Formula	Symmetry	Case	Theory	Remark	Result	observed
orthorhombic MoReS4	#51	two-dimensional (2D) nanosheet, 2L	LDA	-	work function 4.67 eV	-
ZrSiSe	P4/nmm	(100) surface, 12.6 Å film	WC	doubtful: it includes the strain energy of another functional's geometry	surface energy 1.71 J/m²	-
rhombohedral CdSnF6	#148	neutral Cd_Sn center, +1.2% biaxial strain in the (0001) plane, 32-atom supercell	PBE	-	computed widest gap near the Fermi level 3.215 eV; computed gap between filled and empty levels 0.040 eV	-
cubic Si3Ge5	#215	-	PBEsol	-	shear modulus (Hill average) 54.20 GPa; Young's modulus (Hill average) 132.1 GPa; energy of mixing from Si and Ge in the Fd-3m structure 20.66 meV/atom; Poisson's ratio (Hill average) 0.219; Vickers hardness (empirical estimate) 8.184 GPa; longitudinal speed of sound in a polycrystal 5.948 km/s	-
trigonal SnPtSe4	#164	Cr_Pt center, on 1 of 4 sublattice sites	rVV10	-	density of states within about 0.4 eV of the Fermi level 0.296 states/eV per atom; spin polarisation near the Fermi level 15.39 %; net spin moment of the cell 2.771 μB; largest spin moment on one atom 2.713 μB	-
orthorhombic Cd3S2Se	#44	neutral V_Cd center (next to 2 S and 2 Se), 30-atom supercell, referenced to the pure elements	r2SCAN	-	formation energy 3.80 eV	-
TiSi2-type TiGe2(100) surface	-	film thickness 7.4 Å	PET-OMat-S (machine-learned potential)	-	surface energy 1.46 J/m²	-
trigonal NbWMo	#156	-	PBEsol	-	density of states within about 0.4 eV of the Fermi level 0.497 states/eV per atom	-
tetragonal NbP	#109	-	rev-vdW-DF2	-	computed band gap 0.00 eV	band gap 0 eV (a metal, no gap)
tetragonal BNbO4(110) surface	#141	film thickness 4.4 Å	WC	-	electron affinity 5.32 eV	-
hexagonal Hf2S(10-10) surface	#194	film thickness 11.6 Å	LDA	-	computed band gap 0.00 eV	-
hexagonal In2Bi(11-20) surface	#187	film thickness 10.9 Å	PET-MAD-S 1.6 (machine-learned potential)	-	surface energy 0.29 J/m²	-
trigonal InGaPAs	#156	neutral Ga_As center (next to 3 Ga and 1 In), supercell size: 32 atoms	PBEsol	-	computed gap between filled and empty levels 0.000 eV	-
Co2SbAsSe2	P21	-	PBEsol	-	lattice constant a 5.808 Å; lattice constant b 5.811 Å; lattice constant c 5.817 Å; density 7.993 g/cm³; mean distance to the nearest neighbour 2.382 Å; β of the conventional cell 91.01 °	-
Be3ZnO4	Amm2	(010) surface, 17.0 Å film	PBE+D3(BJ)	-	ionization energy 6.54 eV	-
orthorhombic HfTiCSi(100) surface	#31	film thickness 4.6 Å	SevenNet-0 (machine-learned potential)	-	surface energy 2.21 J/m²	-
tetragonal PbSnO2	#129	-	r2SCAN+rVV10	-	computed band gap 0.65 eV	-
monoclinic VSnS4	#10	two-dimensional (2D) nanosheet, 2L	r2SCAN	-	work function 6.26 eV	-
cubic Rb	#229	Ba_Rb center, on 1 of 32 sublattice sites	PBE	-	substitution energy 0.54 eV	-
rhombohedral ScBi2AlO6	#148	Pb_Bi center, on 1 of 8 sublattice sites	mBJ	-	computed widest gap near the Fermi level 2.570 eV; computed gap between filled and empty levels 0.674 eV	-
tetragonal HfCoNiSi2	#119	-	PBE	-	magnetic moment 0.15 μB per atom	-
WS2	-	Br_S center in a sheet, on 1 of 24 sublattice sites	LDA	doubtful	work function 4.28 eV	-
trigonal CaCd2As2	#164	neutral Cd_As center, supercell size: 30 atoms	PBE	-	mean outward shift of the defect site's first shell of neighbours 0.061 Å; largest shift of a host atom 0.158 Å	-
cubic CdZnIn4O8	#216	neutral Li_i center, 28-atom supercell, referenced to the pure elements	SevenNet-l3i5 (machine-learned potential)	-	formation energy -0.68 eV	-